DFT results

crystal; space group; case; method; calculated energy band gap [eV]; experiment
SnZnCu2S3Se; #1; -; DFT-HSE06; 1.3; -
magnesium monoxide; #176; -; DFT-r2SCAN; 3.8; MgO (NaCl type, Fm-3m): band gap = 8.0 eV
Hg3As2I2; #12; at a pressure of 2 GPa; HSE06+D3(BJ); 0.0; -
diantimony pentaselenide; #43; -; optB88-vdW; 1.2; -
ZnCa2O3; #71; -; r2SCAN0; 3.7; -
SbP3O4F4; #1; -; HSE06+D3(BJ); 4.6; -
Na2GeMoN4; #82; [001] axis strained uniaxially by -0.8%; optB88-vdW; 1.6; -
TaS4; P4/mcc; -; WC; 0.0; -
MgRb2SiS4; #121; -; BLYP; 3.2; -
K2MgH4; I4/mmm; -; DFT-r2SCAN; 4.0; -
Al3Cu6Mo2Ta; #65; -; DFT-r2SCAN; 0.0; -
AlPd2Sr; #59; -; DFT-HSE06; 0.0; -
Ti2Co3; I4/mmm; on the lattice of Fe2Co3; PBEsol+DMFT; 0.0; -
Sc2Te3; R-3c; -; DFT-HSE06; 1.1; -
ZnTe; F-43m; +1.6% uniaxial strain along [111], other dimensions held; DFT-HSE06; 2.1; unstrained ZnTe (F-43m): band gap = 2.28 eV (298 K)
ordered In0.5Ga0.25Al0.25P0.75Sb0.25; #8; +1% biaxial strain parallel to (001); DFT-HSE06; 0.9; -
LaC2; Fmmm; -; DFT-HSE06; 0.0; LaC2 (I4/mmm): band gap = 0 eV (a metal, no gap)
ZnCuZr2; #123; cell parameters taken from Zr2AuZn; DFT-HSE06; 0.0; -
Al2In2NAs3; #156; -; AM05; 0.0; -
ordered CdSe0.6Te0.4; #160; [0001] axis strained uniaxially by -1.5%; DFT-r2SCAN; 0.6; CdSe0.6Te0.4 (hexagonal, P63mc): band gap = 1.55 eV (film, optical absorption)
CdZnS2; R3m; -2.4% uniaxial strain along [0001]; DFT-HSE06; 2.5; -
NiHfSrAs2; #119; -; DFT-HSE06; 0.6; -
TlInK2I6; #146; -; DFT-HSE06; 2.1; -
ordered CdS0.25Se0.25Te0.5; #156; -; DD-r2SCANH; 1.3; -
Mg3K2GeP4; #21; -; DFT-HSE06; 1.6; -
Li2TiF6; P-31m; on the lattice of Li2HfF6; r2SCAN-L; 4.6; -
SnB2ZrS3O3; #1; cell parameters taken from PbB2ZrS3O3; PBE0-1/3; 4.1; -
TiSi3C4; #25; +0.5% biaxial strain parallel to (001); DD-r2SCANH; 2.3; -
Au3KRb2As2; #166; at a pressure of 2 GPa; DFT-HSE06; 1.7; -
Sn2Sc6C; #225; cell parameters taken from Sc6Sn2O; DFT-HSE06; 0.0; -
H4PbNCl3; #146; -; DFT-HSE06; 3.5; -
SnInCu; #216; -; r2SCAN-L; 0.0; -